First-principles data

We ran WC on SnSi₃ (tin silicide) in R3m, #160 (remark: doubtful: the gap is so narrow that the bands may be crossed or inverted) and found that its calculated smallest direct gap is 0.344 eV. When α-quartz SiO₂ in P3₂21, #154 (+1% biaxial strain in the (0001) plane) is calculated with DFT (PBEsol), the calculated smallest direct gap is 5.959 eV. Experimentally, unstrained SiO2 (P42/mnm) has an optical gap of 8.75 eV (single crystal, 290 K, optical absorption threshold). When cubic SrHfO₃ is calculated with HSE06@PBE, the calculated smallest direct gap is 5.857 eV. Experiment gives SrHfO3 (Pnma) a band gap of 6.1 eV (film, spectroscopic ellipsometry). We ran r2SCAN meta-GGA on BiSbO4 in Cmmm and found that its calculated smallest direct gap is 2.396 eV. We ran GW (G₀W₀@PBE) on Mo₄S₇Se in Pm, #6 (+2.25% uniaxial strain along [010]) and found that its calculated smallest direct gap is 1.729 eV. When HfGe₂SiO₈ in P3, #143 is calculated with HSE06@PBE, the calculated smallest direct gap is 6.138 eV. When SnCdSe₂ (tin cadmium selenide) in R3m, #160 is calculated with DFT-LDA, the calculated smallest direct gap is 1.183 eV. We ran TPSS on KMgYN2 in P-4m2 (at 1 GPa) and found that its calculated smallest direct gap is 1.693 eV. When Si₃Ge₃N₈ in Pm, #6 (+2.25% biaxial strain in the (010) plane, other dimensions held) is calculated with HSE06@PBE, the calculated smallest direct gap is 4.100 eV. When HfSnO4 in Cmmm (+3% uniaxial strain along [100], other dimensions held) is calculated with DFT (PBE), the calculated smallest direct gap is 1.877 eV. We ran HSE06 hybrid DFT on Ga₄PN₃ in P4̄3m, #215 and found that its calculated smallest direct gap is 0.723 eV. When Mg2PbSn2S5 in I4/mmm is calculated with DFT (PBE) (remark: doubtful: the gap is so narrow that the bands may be crossed or inverted), the calculated smallest direct gap is 0.049 eV. When Li₈GeO₆ in R3̄, #148 (on the lattice of Li8SnO6) is calculated with HSE06@PBE, the calculated smallest direct gap is 5.252 eV. We ran DFT (PBEsol) on SnGeSeS₃ in P1, #1 (-1.5% uniaxial strain along [001]) and found that its calculated smallest direct gap is 1.716 eV. When YScB4N6 in Cm is calculated with mBJ, the calculated smallest direct gap is 3.027 eV. When BaCaZr₂O₆ (barium calcium zirconium oxide) in P4/mmm, #123 is calculated with DFT (PBEsol), the calculated smallest direct gap is 3.422 eV. When CuAlC₂O₆ in R3̄, #148 (+1.5% biaxial strain in the (0001) plane, other dimensions held) is calculated with HSE03, the calculated smallest direct gap is 3.320 eV. When SnGeO2 in Cmc21 is calculated with HSE06@PBE, the calculated smallest direct gap is 3.050 eV. When Bi₃Sb₅ (bismuth antimonide) in R3m, #160 is calculated with PBE+D3(BJ) (remark: doubtful: the gap is so narrow that the bands may be crossed or inverted), the calculated smallest direct gap is 0.159 eV. When 2H-WSe₂ is calculated with DFT (PBEsol), the calculated smallest direct gap is 1.515 eV. Experimentally, WSe2 (P63/mmc) has a smallest direct gap of 1.78 eV (2H, single crystal, 117 K, A exciton series limit, n = 2 to 5, thickness above 200 nm, exciton absorption series). When SnSi₇Ge₈ in P4̄m2, #115 (at 6 GPa) is calculated with LAK, the calculated smallest direct gap is 0.744 eV. We ran DFT-LDA on Sc₃InN₄ (scandium indium nitride) in P4/mmm, #123 and found that its calculated smallest direct gap is 0.170 eV. We ran HSE06@PBE on SnC (tin carbide) in P6₃mc, #186 (-1.6% uniaxial strain along [1-100]) and found that its calculated smallest direct gap is 1.656 eV. We ran HSE06 hybrid DFT on LaLuAl₂O₆ (lanthanum lutetium aluminum oxide) in R32, #155 and found that its calculated smallest direct gap is 6.721 eV.